First-principles data

[PBE0@PBE] monoclinic Mo2S3Se (Cm, #8), sheet, 2-layer (remark: doubtful): IP = 5.44 eV
[DFT-PBEsol] Au2Pb (C2/m), Cu substituting for Au (6-fold site), under +2.4% of biaxial strain in the (110) plane, 1 in 24: theoretical HOMO-LUMO gap = 0.000 eV
[RPBE] cubic Ag3Pd (Pm-3m, #221) (remark: doubtful): density of states within about 0.2 eV of the Fermi energy = 0.263 states/eV per atom
[DFT-PBE] TeZn, (110) film, roughly 9 Å in thickness, outermost Te sites occupied by O: average distance from each atom to its closest neighbor = 2.184 angstrom, geometric thickness (center to center of the outermost atoms) = 4.828 angstrom, first-neighbor distance from a substitutional site to the film's host atoms = 1.911 angstrom
[MACE-MPA-0 (machine-learned potential)] C-type Lu2O7Si2: B_0 = 154 GPa
[rVV10] (001) cubic Pd surface (Fm-3m, #225), film thickness 21.3 Å (remark: doubtful: it includes the strain energy of another functional's geometry): surface formation energy = 1.71 J/m² [measured: Pd (fcc, Fm-3m): mean surface energy 2.1 J/m²]
[PET-OMat-S (machine-learned potential)] HgTe (F-43m), (110) surface, 4.7 Å film: surface formation energy = 0.07 J/m²
[PW91] orthorhombic InSb (Pmmn, #59): density of states within about 0.2 eV of the Fermi energy = 0.392 states/eV per atom, average electron speed at the Fermi level = 11.78 10⁵ m/s
[TPSS] (11-20) rhombohedral BiLiO3 surface (R-3c, #167), film thickness 8.2 Å: IP = 7.26 eV
[DFT-r2SCAN] orthorhombic AgTi3 (Imm2, #44) (remark: doubtful: it includes the strain energy of another functional's geometry): mixing energy relative to Ti and Ag in the P63/mmc structure = 102.4 meV per atom
[DFT-PBE] Ru2GeSi (P21), Rh substituting for Ru (next to 3 Ge, 6 Ru and 4 Si), 1 in 16: substitution energy E_sub = -0.20 eV
[rVV10] monoclinic Ga4SSe3 (Cm, #8): hole effective mass m_h* harmonically averaged over directions = 0.187 mₑ
[DFT (LDA)] (100) tetragonal Ni2Sc2Sn surface (P4/mbm, #127), film thickness 7.0 Å: average distance from each atom to its closest neighbor = 2.515 angstrom, slab thickness between the outermost nuclei = 5.562 angstrom, shortest nearest-neighbor distance = 2.439 angstrom
[DFT (LDA)] rocksalt MgS: theoretical largest energy gap near the Fermi level = 2.560 eV, theoretical HOMO-LUMO gap = 2.560 eV
[DFT-HSE06] ScCl3 (R-3), sheet, 3 layers: IP = 9.02 eV
[HSE06@PBE] tetragonal I2Zn (P42/nmc, #137), sheet, 3-layer: theoretical minimum direct energy gap = 3.511 eV [measured: bulk I2Zn (I41/acd): band gap 4.75 eV]
[DFT-PBEsol] (110) cubic DyNiSb surface (F-43m, #216), film thickness 4.4 Å: magnetic moment per atom = 1.60 μ_B/atom
[DFT-PBE] ZrTiO4 (Pc), (010) surface, 10.0 Å film: average distance from each atom to its closest neighbor = 1.896 angstrom, slab thickness between the outermost nuclei = 9.428 angstrom, shortest nearest-neighbor distance = 1.777 angstrom
[DFT-PBE] (100) orthorhombic HfO4Zr surface (Cmmm, #65), film thickness 6.9 Å: theoretical minimum direct energy gap = 3.937 eV
[AM05] epsilon-FeSi-type NiSi (remark: doubtful: it includes the strain energy of another functional's geometry): ΔE_f = -0.54 eV atom⁻¹ [measured: NiSi (Pnma): formation enthalpy -86.3 kJ/mol, or -0.447 eV/atom]
[DFT-PBEsol] orthorhombic Cs2P2Si (Ibam, #72): average volume per atom = 32.1 Å³ per atom [measured: volume 32.66 Å³/atom (diffraction)]
[DFT-PBE] hexagonal Cd3Sc (P63/mmc, #194), substitutional Lu on the Sc site (Lu_Sc), 1/6 substitution: cell parameter a = 6.421 angstrom, length of lattice vector c = 4.915 angstrom, mean dopant–neighbour distance over the 12 closest atoms = 3.171 angstrom, change in cell volume per atom = 0.980 %
[PBE+D3(BJ)] CdI2-type PtSe2, sheet, 4-layer: workfunction = 4.75 eV
[DFT-r2SCAN] In2GaAs2Sc3N8 (Pm): density = 4.989 g/cm^3, average distance from each atom to its closest neighbor = 1.996 angstrom, cell parameter a = 6.380 angstrom, cell length b = 3.416 angstrom, length of lattice vector c = 10.64 angstrom, lattice parameter β (conventional cell) = 92.35 degrees